Calculated properties

Calculations on a neutral Hf vacancy (16-fold site) in Hf3Ni2Si3 in Cmcm (48-atom cell) with DFT (LDA) yield an average outward displacement of the defect's nearest neighbors of -0.021 Å and a maximum displacement of a host atom from its unrelaxed position of 0.139 Å.
Calculations on Na6S5O in P31m, trigonal with DFT-PBEsol (remark: doubtful) yield an average electronic part of the relative permittivity of 3.701 and a polarization-averaged long-wavelength refractive index of 1.924.
With HSE06@PBE, we obtain for the (0 1 0) face of MgZn2O3 in Imm2, orthorhombic (14.5 Å film) an electron affinity of 4.31 eV.
Calculations on a sheet of GeTiO3 in R-3 (2 layers) with rev-vdW-DF2 yield a cleavage energy of 0.19 J m⁻².
With DFT-PBEsol, we obtain for ordered AgInTe1.5Se0.5 in Fmm2, orthorhombic a formation energy from the elements of -0.24 eV per atom.
With PET-OMat-S (machine-learned potential), we obtain for the (1 1 0) face of Fe4Co in I4/m, tetragonal (4.4 Å film) a γ_surf of 2.58 J m⁻².
Experimentally, MoP (P-6m2) has a volume of 14.35 Å³/atom (diffraction). Calculations on molybdenum phosphide in P-6m2, hexagonal with DFT-PBE yield an atomic volume of 14.6 Å³ per atom.
Calculations on Ge2SiC in R3m with DFT (LDA) yield an atomic volume of 16.1 Å³ per atom.
In experiments on Ti (P63/mmc), the mean surface energy is 1.7 J/m². With MEAM (force field), we obtain for the (11-20) surface of α-Ti in P63/mmc (8.8 Å film) a γ_surf of 2.55 J m⁻².
Calculations on substitutional strontium on the actinium site (Sr(Ac)) in actinium chloride in P63/m, hexagonal (25% Sr) with optB88-vdW (remark: doubtful: the moment doesn't fit the electron count, so bands are partly filled on this k-mesh) yield a total spin moment per cell of 0.797 μB and a highest spin moment of any atom of 0.072 μB.
With SCAN, we obtain for SiGe2N4 in P21/m (remark: doubtful: it includes the strain energy of another functional's geometry) a ΔH_mix relative to Ge3N4 (P63/m) and Si3N4 (P63/m) of 8.747 meV/atom.
Calculations on AgSe3 in Im-3m, cubic with MACE-MPA-0 (machine-learned potential) yield a polycrystalline Poisson's ratio ν (Hill average) of 0.306, a longitudinal sound velocity v_l (polycrystalline) of 3.843 km s⁻¹, a v_t (polycrystal) of 2.033 km s⁻¹ and a Debye temperature from elastic constants of 242.0 K.
With DFT-PBEsol, we obtain for the (0 1 0) face of ordered Sc0.6Al0.4N in Immm, orthorhombic (8.9 Å film) an E_vac − E_VBM of 3.96 eV.
With DFT-r2SCAN, we obtain for the (1 0 0) face of costibite (cobalt antimony sulfide) (8.9 Å film) an E_vac − E_F of 4.87 eV.
Calculations on SnSi3 in P-4m2 with DFT-PBEsol yield a highest Gamma-point phonon wavenumber of the calculated cell of 453.7 cm⁻¹ and an alloy formation energy referenced to the Fd-3m phases of silicon and tin of 114.4 meV/atom.
Calculations on the (1 0 0) face of LaSbTe in P4/nmm, tetragonal (10.9 Å film) with DFT-PBEsol yield a γ_surf of 0.92 J m⁻².
Calculations on a neutral selenium vacancy (V(Se)) (site 1 of 4) in ordered Sn0.75Ge0.25Se2 in C2/m, monoclinic (24-atom cell, from the pure elements) with PBE+D3(BJ) yield a defect formation energy of 1.35 eV.
With DFT-PBE, we obtain for a neutral zinc antisite on the magnesium site (Zn(Mg)) in ordered Mg0.25Zn0.75Te in P-43m, cubic (32-atom cell) an average outward displacement of the defect's nearest neighbors of -0.099 Å and a maximum displacement of a host atom from its unrelaxed position of 0.099 Å.
With PET-OMat-S (machine-learned potential), we obtain for the (10-10) surface of Mg2CdZn3O6 in P31m (14.9 Å film) a γ_surf of 1.06 J m⁻².
With PBE+D3(BJ), we obtain for substitutional tellurium on the iodine site (Te(I)) (4-fold site) in cesium triiodide in Pnma, orthorhombic (8.33% Te) a total spin moment per cell of 1 μB and a highest spin moment of any atom of 0.341 μB.
Calculations on Al substituting for Sn in SnGe7 in P3m1 (1 in 4) with DFT-PBEsol yield a calculated ε(lowest unoccupied) − ε(highest occupied) of 0.000 eV.
Calculations on ZnAl2 in Immm, orthorhombic with PBE+D3 yield a calculated band gap of 0.00 eV.
Calculations on the (1 0 0) face of TiNbSi2 in Immm, orthorhombic (3.6 Å film) with PW91 (remark: doubtful: it includes the strain energy of another functional's geometry) yield a γ_surf of 1.92 J m⁻².
With PBE+D3(BJ), we obtain for BiSbSeSTe in P2/m, monoclinic a hole effective mass (harmonic mean over directions) of 0.262 m_e and a ΔH_mix relative to BiSbSe2Te (P2/m) and BiSbS2Te (P2/m) of -0.533 meV/atom.
Experimentally, bulk GaAs (cubic, F-43m) has a band gap of 1.42 eV (direct). With WC, we obtain for the (1 1 0) face of gallium arsenide (10.1 Å film) a calculated band gap of 0.73 eV.
Calculations on substitutional arsenic on the selenium site (As(Se)) in SnPtS3Se in P3m1, trigonal (under -0.8% of biaxial strain in the (0001) plane (on the ordered crystal's own axes), 1 in 4) with DFT-PBE (remark: doubtful: the moment doesn't fit the electron count, so bands are partly filled on this k-mesh) yield a total spin moment per cell of 0.778 μB and a highest spin moment of any atom of 0.313 μB.
Calculations on a 2D slab of Ge3H (with Cl for the outermost H) with DFT-PBEsol yield a mean nearest-neighbour distance of 2.308 Å, a thickness d from the bottommost to the topmost atom of 11.64 Å and a nearest-neighbor distance between a substituted site and the rest of the film of 2.165 Å.
When Ta2C (P-3m1) is measured, the formation enthalpy is -197.5 kJ/mol (298 K). Calculations on tantalum hemicarbide in Fd-3m, cubic with DFT-PBE yield a formation energy from the elements of -0.50 eV per atom.
Calculations on the neutral silver self-interstitial (Ag(i)) in ordered AgBiSe1.75S0.25 in R3m, rhombohedral (32-atom cell) with PBEsol+D3 yield a calculated ε(lowest unoccupied) − ε(highest occupied) of 0.000 eV.
With DFT-PBEsol, we obtain for a neutral Br-on-P antisite in RbTiPBr2 in P-6m2 (35-atom cell) an average outward displacement of the defect's nearest neighbors of 0.219 Å and a maximum displacement of a host atom from its unrelaxed position of 0.219 Å.
With PET-MAD-S 1.6 (machine-learned potential), we obtain for ordered Cs0.5K0.5Pt2Se3 in R3m, rhombohedral a VRH shear modulus G of 13.63 GPa, an aggregate Young's modulus Y (VRH) of 34.51 GPa, a highest Gamma-point phonon wavenumber of the calculated cell of 218.4 cm⁻¹, a ΔH_mix relative to CsPt2Se3 (R-3m) and KPt2Se3 (R-3m) of 6.208 meV/atom, a polycrystalline Poisson's ratio ν (Hill average) of 0.267 and a longitudinal sound velocity v_l (polycrystalline) of 2.446 km s⁻¹.
Calculations on the (010) surface of VW3 in Cmmm (6.7 Å film) with WC (remark: doubtful: it includes the strain energy of another functional's geometry) yield a γ_surf of 3.51 J m⁻².